Computed values

At the DFT-r2SCAN level, Cr8BC3 [C2, no. 5] shows a volume of 8.9 Å³/atom.
At the DFT-r2SCAN level, Ir2Ni3Cu3Al8 [P4mm, no. 99] shows a density of states within about 0.4 eV of the Fermi level of 0.325 states/eV per atom.
At the DFT-PBEsol level, La_Y in B1 YN (1 in 27) shows a substitution energy of 1.43 eV.
At the DFT-r2SCAN level, neutral Ir_Sc in Sc2IrBiO8 [Cmmm, no. 65] (24-atom cell) (remark: not the ground state; doubtful: the moment doesn't fit the electron count, so bands are partly filled on this k-mesh) shows a net spin moment of the cell of 1.868 μB and a largest spin moment on one atom of 0.817 μB.
According to DFT-PBEsol, Y4ScAu5 [P4/mmm, no. 123] has a bulk modulus of 99 GPa.
According to DFT (LDA), a 2D sheet of ordered GaTe0.5Se0.5 [C2/m, no. 12] (3 layers) has an ionization potential of 5.23 eV.
According to DFT-PBEsol, V3AlC2 [P6_3/mmc, no. 194] has a density of states within about 0.4 eV of the Fermi level of 0.497 states/eV per atom.
According to HISS+SOC, the (010) surface of ZnInNO [Pmc21] (11.6 Å film) has a calculated smallest direct gap of 1.905 eV.
According to vdW-DF-cx, the (11-20) surface of BaPdNiGa [R3m, no. 160] (4.3 Å film) (remark: doubtful: it includes the strain energy of another functional's geometry) has a surface energy of 1.11 J/m2.
At the DFT-PBEsol level, EuOBr [P4/nmm, no. 129] shows a volume of 20.2 Å³/atom. Experimentally, EuOBr (P4/nmm) has a volume of 20.57 Å³/atom (diffraction).
At the DFT-r2SCAN level, Ag7Cu [P4/mmm] shows a density of states within about 0.2 eV of the Fermi level of 0.265 states/eV per atom.
At the DFT-HSE06 level, the (110) surface of Ba2Zn [I4/mmm] (11.5 Å film) shows a calculated band gap of 0.00 eV.